First-principles data

At the PBEsol level, trigonal MgCd2O3 (P3m1) shows a modulus of rigidity (Hill average) of 20.76 GPa, a VRH Young's modulus of 58.47 GPa, a C11 of 131.2 GPa, a C12 of 87.45 GPa, a C13 of 94.77 GPa and a C33 of 146.8 GPa.
At the AM05 level, tetragonal ScFeGe (I4/mmm) (spin-restricted) (remark: doubtful: it includes the strain energy of another functional's geometry) shows an energy relative to the ferromagnetically initialized state of -0.71 meV per Fe atom.
At the HSE06 level, monoclinic CsNaZnS2 (C2/c) ([100] axis strained uniaxially by -1.5%) shows an a of 7.734 Å, a lattice parameter b of 12.32 Å, a c-axis lattice parameter of 6.415 Å, a density ρ of 3.561 g/cm3, an average nearest-neighbour interatomic distance of 2.673 Å and a smallest first-neighbour distance of sulfur of 2.367 Å.
Experiment gives Cs2KTiF6 (Fm-3m) a = 9.115 Å (diffraction). At the r2SCAN level, Cs2KTiF6 (Fm-3m) shows an a of 9.095 Å, a density ρ of 4.122 g/cm3, an average nearest-neighbour interatomic distance of 2.290 Å, a smallest first-neighbour distance of titanium of 1.983 Å and a distance from Ti to its farthest first-shell neighbor of 1.983 Å.